First-principles data

rigid-ion Morse (force field) predicts that Cu2ScAlO4 (R-3m) has a V/N of 11 Å^3/atom.

HSE06 predicts that orthorhombic As2 B2 In5 P5 (Imm2) has a theoretical smallest direct gap of 0.581 eV.

HSE06 gives rhombohedral Cd2 Hg3 S5 (R3m) (uniaxially strained by -1.2% along [1-100]) an average lateral strain of 0.433 %.

PBEsol predicts that orthorhombic Co2 Pd1 Pt1 (Pmmm) has a mL (most magnetic element) of 0.078 μ_B, a Poisson's ratio (Voigt–Reuss–Hill average) of 0.288, a longitudinal wave velocity of the polycrystalline aggregate of 5.306 km/s, a polycrystalline shear wave velocity of 2.896 km/s and a θD^el of 411.1 K.

r2SCAN predicts that RhPd (I41/amd) (+3% uniaxial strain along [001]) has a V/N of 14 Å^3/atom.

PBEsol gives orthorhombic C1 K1 N1 S1 (Pbcm) (uniaxially strained by +2% along [100]) an E(ε) − E(0) of 0.440 meV/atom and a longitudinal stress in uniaxial tension (+) or compression (−) of 0.406 GPa.

rVV10 predicts that Bi2Ge3S3Te3 (R3m) has a D(E) averaged from about 0.4 eV below to about 0.4 eV above EF of 0.316 states/eV per atom.

PBEsol gives orthorhombic Ba3 O4 Pb1 (Cmmm) (remark: without LO-TO splitting) a highest optical phonon frequency at Γ of 392 cm^-1.

r2SCAN predicts that orthorhombic Hf1 Se1 (Cmcm) has a V/N of 19 Å^3/atom.

LDA predicts that monoclinic Al4 As1 B2 N4 P1 (Cm) has a mh* (harmonic average over directions) of 0.420 m_0.

MACE-MPA-0 (machine-learned potential) predicts that monoclinic As2 B5 N3 (Cm) (+2% isotropic strain within the (001) plane) has an E(ε) − E(0) of 6.880 meV/atom and an average in-plane stress (tensile positive) of 6.158 GPa.

r2SCAN gives tetragonal Co3 Ni1 Pd2 Pt2 (I-4m2) (+1.5% biaxial (100) strain at constant perpendicular cell length) a mean nearest-neighbor separation of 2.649 Å, a shortest Ni nearest-neighbour distance of 2.640 Å and a d_max from Ni to its first coordination shell of 2.715 Å.

PBEsol+DMFT gives CoAu5Ga2Bi2 (P3m1) a maximum dynamically screened moment of a d shell in the paramagnetic state of 0.315 μ_B, a max. instantaneous d moment of 1.382 μ_B and a mass enhancement factor of 1.233.

SCAN predicts that Y2ScAlO6 (C2/m) has a mh* (harmonic average over directions) of 1.085 m_0.

HSE06 gives Ti4CoCu8Al3 (P4/mmm) (at 8 GPa) (remark: doubtful: the cell isn't fully relaxed) a theoretical band gap of 0.0 eV.

r2SCAN+D3(BJ) predicts that monoclinic F4 Sn1 (C2/c) (pressurized to 3 GPa) has a V/N of 11 Å^3/atom. Experiment gives F4 Sn1 (I4/mmm) at ambient pressure a volume of 13.01 Å³/atom (diffraction).

PBEsol gives cubic Cd3 Cr1 Te4 (P-43m) (at the lattice parameters of CrCu3Te4) a magnetic moment per atom of 0.5 Bohr magnetons per atom.

PET-OMat-S (machine-learned potential) gives monoclinic La1 Na2 Sc1 Te4 (P2/m) a shear modulus (VRH average) of 16.29 GPa, a VRH-averaged elastic modulus E of 41.10 GPa, a Poisson's ratio (Voigt–Reuss–Hill average) of 0.262, a longitudinal wave velocity of the polycrystalline aggregate of 3.264 km/s, a polycrystalline shear wave velocity of 1.854 km/s and a θD^el of 192.4 K.

GAM gives tetragonal Ba2 O6 Ru1 Ti1 (I4/mmm) a magnetic moment per atom of 0.2 Bohr magnetons per atom.

PBEsol predicts that RhPd3 (Cmmm) has a density ρ of 12.28 g/cm3, a mean nearest-neighbor separation of 2.719 Å, an a-axis lattice constant of 5.438 Å, a unit-cell parameter b of 7.701 Å, a unit-cell parameter c of 2.727 Å and an average of the 12 shortest interatomic distances from the Rh site of 2.723 Å.

PBEsol predicts that cubic Co4 Fe4 Ga4 Nb1 Ta3 (P-43m) (pressurized to 4 GPa) has a V/N of 12 Å^3/atom.

PBEsol gives trigonal Ga2 Ir2 Sn1 (P-3m1) an elastic modulus C33 of 284.0 GPa, an elastic modulus C44 of 29.76 GPa, a Poisson's ratio (Voigt–Reuss–Hill average) of 0.381, a longitudinal wave velocity of the polycrystalline aggregate of 4.189 km/s, a polycrystalline shear wave velocity of 1.835 km/s and a θD^el of 239.2 K.

SCAN gives orthorhombic Ir1 Nb1 (Pmma) a D(E) averaged from about 0.4 eV below to about 0.4 eV above EF of 0.795 states/eV per atom.

r2SCAN gives tetragonal Bi2 Pd1 Pt1 Tm2 (P-4m2) (remark: doubtful: the average over energy may be far from the value at the Fermi level itself, and can even change the other way) a D(E) averaged from about 0.2 eV below to about 0.2 eV above EF of 1.120 states/eV per atom.

HSE06 gives stannite Ag2ZnSiSe4 (-1.5% biaxial (001) strain at constant perpendicular cell length) a mean nearest-neighbor separation of 2.390 Å, a shortest Ag nearest-neighbour distance of 2.629 Å and a d_max from Ag to its first coordination shell of 2.629 Å.

PBEsol predicts that tetragonal As3 Ga1 In3 Sb1 (P4/mmm) has a V/N of 23 Å^3/atom.

PET-OMat-S (machine-learned potential) gives tetragonal S2 Th1 (P4/nmm) (remark: without LO-TO splitting) a highest optical phonon frequency at Γ of 331 cm^-1.

PBEsol gives tetragonal In1 Mn3 Pd4 (I4/mmm) (pressurized to 4 GPa) (remark: not the ground state) an a-axis lattice constant of 4.064 Å, a unit-cell parameter c of 14.15 Å, a density ρ of 10.02 g/cm3, a mean nearest-neighbor separation of 2.667 Å, a shortest In nearest-neighbour distance of 2.739 Å and a d_max from In to its first coordination shell of 2.874 Å.

HSE12s gives hexagonal Hf1 N2 Si1 Zr4 (P-6m2) a D(E) averaged from about 0.2 eV below to about 0.2 eV above EF of 0.520 states/eV per atom.

PBEsol gives Ga4AlAs5 (I-4) (+1% biaxial strain in the (001) plane) a theoretical smallest direct gap of 0.549 eV. Experiment gives Al0.2Ga0.8As (alloy, F-43m) a band gap of 1.7 eV (film, host layers of quantum well solar cell).

HSE06 predicts that K2NaLaF6 (I4/m) (-1.5% biaxial strain in the (001) plane) has an electron effective mass m* of 0.56 m_0.

SG4 predicts that trigonal Nb2 Pt1 S10 Sn2 (P-3m1) (pressurized to 4 GPa) has a D(E) averaged from about 0.4 eV below to about 0.4 eV above EF of 0.268 states/eV per atom.